Simulation summary

Q: What does DFT-PBEsol give for ordered ZnI0.5Br1.5 (space group P-4m2)?
A: The V/N is 26.1 Å3/atom.

Task: estimate the r²SCAN+rVV10 result for ordered Cd0.5Zn0.5In2O4 (space group R3m) (biaxially strained by -0.8% in the (0001) plane).
Answer: V/N 13.0 Å3/atom

Q: What does r²SCAN+SOC give for ordered InAs0.2Sb0.8 (space group R3m)?
A: The V/N is 33.8 Å3/atom.

Q: What does DFT-HSE06 give for Ta2Si3C5 (space group P3m1) (uniaxial [0001] strain of -1.5%)?
A: The V/N is 11.7 Å3/atom.

Q: What does r²SCAN+D3(BJ) give for BaBiO2Br (space group I4mm)?
A: The V/N is 22.3 Å3/atom.

Task: estimate the MACE-MPA-0 (machine-learned potential) result for Ti2TaGe3 (space group Pmmm).
Answer: V/N 16.2 Å3/atom

Q: What does DFT-PBEsol give for Zr2Fe2Al (space group Immm)?
A: The V/N is 15.7 Å3/atom.

Task: estimate the DFT-PBEsol result for GaAl2As2Sb (space group P3m1).
Answer: V/N 24.8 Å3/atom

Task: estimate the DFT-r2SCAN result for Sr2Au3Ga (space group Pmm2).
Answer: V/N 25.2 Å3/atom

Task: estimate the DFT-PBEsol result for BaAg2Br8 (space group I422) (+1% uniaxial strain along [110]).
Answer: V/N 31.3 Å3/atom

Task: estimate the optB88-vdW result for NaScH4 (space group Cmcm).
Answer: V/N 11.5 Å3/atom

Task: estimate the DFT-HSE06 result for ordered Cs0.5K0.5AlPb (space group P4mm).
Answer: V/N 35.1 Å3/atom

Q: What does DFT-PBEsol give for Sb4AlP4As (space group I-4m2)?
A: The V/N is 26.1 Å3/atom.

Q: What does DFT-HSE06 give for InAlB2P4 (space group Pmm2)?
A: The V/N is 16.7 Å3/atom.

Task: estimate the MS2 result for ordered Hg0.5Mg0.5Se (space group Pmc21) (biaxially strained by +1.2% in the (001) plane).
Answer: V/N 28.0 Å3/atom

Q: What does DFT (LDA) give for KNa2Bi (space group Fm-3m)?
A: The V/N is 28.1 Å3/atom.

Task: estimate the MACE-MPA-0 (machine-learned potential) result for Ir8PdPt (space group P4/m).
Answer: V/N 14.5 Å3/atom

Q: What does MACE-MPA-0 (machine-learned potential) give for NbMoN (space group P4/nmm) (-2% biaxial strain in the (001) plane)?
A: The V/N is 12.2 Å3/atom.

Q: What does mBEEF give for Ti2Rh (space group I4/mmm) (uniaxial [001] strain of -1%)?
A: The V/N is 15.0 Å3/atom.

Task: estimate the DFT (LDA) result for InGaAt6 (space group C2).
Answer: V/N 39.1 Å3/atom

Q: What does r²SCAN+D3(BJ) give for 2H-tungsten disulphide (space group P63/mmc)?
A: The V/N is 18.0 Å3/atom.
Experimentally, WS2 (P63/mmc) has a volume of 17.68 Å³/atom (diffraction).

Q: What does DFT-PBEsol give for LaPdSi (space group I41md) (uniaxial [110] strain of +2.25%)?
A: The V/N is 21.9 Å3/atom.

Q: What does r²SCAN+D3(BJ)-ATM give for c-boron phosphide?
A: The V/N is 11.6 Å3/atom.
As measured, it has a volume of 11.77 Å³/atom (diffraction).

Q: What does MACE-MPA-0 (machine-learned potential) give for SrSn2TeS2 (space group C2)?
A: The V/N is 28.9 Å3/atom.

Q: What does DFT-HSE06 give for La3Te2S (space group C2/m)?
A: The V/N is 30.6 Å3/atom.

Task: estimate the HISS result for AlB2P2Sb (space group P3m1).
Answer: V/N 16.5 Å3/atom

Q: What does DFT-HSE06 give for AgSc2AsSe2 (space group I-4m2) (+3% uniaxial strain along [100])?
A: The V/N is 28.1 Å3/atom.

Q: What does DFT-PBEsol give for ordered Cr4Al0.5In0.5 (space group P-1) (remark: not the ground state; doubtful: it relaxed to a cell whose proportions differ from the given one's by over 8%)?
A: The V/N is 12.2 Å3/atom.

Task: estimate the OFR2 result for Hf2Au3Zn (space group P4mm).
Answer: V/N 17.7 Å3/atom

Q: What does DFT (LDA) give for SnPbSi4C2Ge4 (space group Cm)?
A: The V/N is 19.0 Å3/atom.

Task: estimate the DFT-PBEsol result for L12 Fe3Ga (biaxially strained by -1% in the (001) plane).
Answer: V/N 11.6 Å3/atom
When unstrained Fe3Ga (Pm-3m) is measured, the volume is 12.67 Å³/atom (diffraction).

Q: What does SOGGA give for Ga3PAsSb (space group Cm)?
A: The V/N is 23.4 Å3/atom.